Computed values

the P6422 TaSi2(10-11)/R-3c GaF3(11-20) interface, lattice match 3 was studied in r2SCAN+rVV10 (remark: this method failed a lab check: work of separation), where its work of separation equals 1.14 J m-2.
the Fm-3m Ir(110)/I4/mmm ZrAl3(001) interface was studied in r2SCAN+rVV10, where its work of separation equals 5.79 J m-2, its closest atomic contact across the interface equals 2.39 Å and its work function difference (Ir minus ZrAl3) equals 0.870 eV.
F-43m InP(100) on Pnnm RuP2(101) was studied in r2SCAN+rVV10, where its work of separation equals 2.18 J m-2, its closest atomic contact across the interface equals 2.11 Å and its potential step due to the interface dipole equals 0.706 eV.
the Im-3m W(111)/P63/mmc Pt2B(0001) interface was studied in r2SCAN+rVV10, where its work of separation equals 4.35 J m-2, its closest atomic contact across the interface equals 2.55 Å and its work function difference (W minus Pt2B) equals -1.17 eV.
HfSiO4 covered by AlLa was studied in r2SCAN (remark: a learned potential made the glass; this method failed a lab check: effective work function on HfO₂), where its metal gate effective work function equals 3.66 eV.
Fe3 Mn2 Si1 [P4/nmm] was studied in r2SCAN, where its cell volume per atom equals 11.9 Å³/atom.
ZrO2 covered by PdPt was studied in r2SCAN (remark: a learned potential made the glass), where its vacuum WF of the gate electrode with the dielectric removed equals 4.97 eV and its unrelaxed W_sep equals 1.31 J m-2.
The (11-20) surface of Ta6CoB2 [P-62m] (no spin) was studied in r2SCAN, where its surface energy σ equals 2.95 J m-2.
Al15 Nb1 Ta2 Zr2 [I4mm] was studied in r2SCAN, where its ΔHf equals -0.42 eV per atom.
Within HSE06, argutite (GeO2) is found to have a calculated direct gap Eg^dir of 3.74 eV. In experiments on GeO2 (P42/mnm), the band gap is 4.68 eV (rutile, 10 K, optical absorption).
the P63/mmc Ti(0001)/Pn-3m Cu2O(111) interface was studied in r2SCAN+rVV10, where its closest atomic contact across the interface equals 1.91 Å and its potential step due to the interface dipole equals 0.124 eV.
Within r2SCAN+rVV10 with HSE06 band edges, Fm-3m SrF2(110)/Pnma LaInO3(100) is found to have a hole barrier from SrF2 into LaInO3 of -2.41 eV and an electron barrier from LaInO3 into SrF2 of 2.31 eV.
Within r2SCAN+rVV10 with HSE06 band edges, a Fd-3m PrPt2(110) contact on F-43m AlSb(110) (remark: this method failed a lab check: a barrier's change between two metals on one substrate; 4f levels left out) is found to have an n-SBH of 1.09 eV and a p-SBH of 0.461 eV.
Within r2SCAN, Al2O3 covered by WSi (remark: a learned potential made the glass; this method failed a lab check: effective work function on HfO₂) is found to have a metal gate effective work function of 4.17 eV.
the Fd-3m LaNi2(100)/Fm-3m Ar(100) interface was studied in r2SCAN+rVV10, where its closest atomic contact across the interface equals 3.49 Å and its potential step due to the interface dipole equals 0.602 eV.
Ac1 Fe2 O5 Ra1 [P4/mmm] was studied in r2SCAN, where its ΔHf equals -2.46 eV per atom.
the Fm-3m Pt(110)/Pnma Ir2Si(100) interface, lattice match 3 was studied in r2SCAN+rVV10, where its work of separation equals 4.75 J m-2, its closest atomic contact across the interface equals 2.46 Å and its work function difference (Pt minus Ir2Si) equals 0.965 eV.
Within r2SCAN+rVV10 with HSE06 band edges, a Fd-3m LaPt2(110) contact on Fd-3m ZnAl2O4(110) (remark: this method failed a lab check: a barrier's change between two metals on one substrate) is found to have an n-SBH of 2.12 eV and a p-SBH of 3.92 eV.
Within DD-r2SCANH with spin-orbit coupling, Mg2 O4 Sn1 [P4122] is found to have a calculated electronic band gap of 6.39 eV.
Fm-3m Al(100) on R-3m CuInO2(01-12) was studied in r2SCAN+rVV10 with HSE06 band edges (remark: this method failed a lab check: a barrier's change between two metals on one substrate), where its n-SBH equals 0.0791 eV and its p-SBH equals 1.61 eV.
Within r2SCAN with HSE06 band edges, Al2O3 covered by HfRh (remark: a learned potential made the glass; doubtful) is found to have a p-SBH of 4.41 eV.
the Pm-3m TiRu(110)/Fm-3m MgO(100) interface was studied in r2SCAN+rVV10 (remark: this method failed a lab check: work of separation), where its work of separation equals 1.30 J m-2.
Within r2SCAN+rVV10, I4/m Ti5Te4(110) on P42/mnm SnO2(101) is found to have a closest atomic contact across the interface of 1.76 Å and a potential step due to the interface dipole of -1.75 eV.
Within r2SCAN+rVV10 with HSE06 band edges, a Fm-3m Al(100) contact on P63mc AlN(10-10), lattice match 2 (remark: this method failed a lab check: a barrier's change between two metals on one substrate) is found to have an n-SBH of 2.42 eV and a p-SBH of 3.22 eV. In the lab, Al on AlN shows a Schottky barrier for electrons of 1.76 eV (film).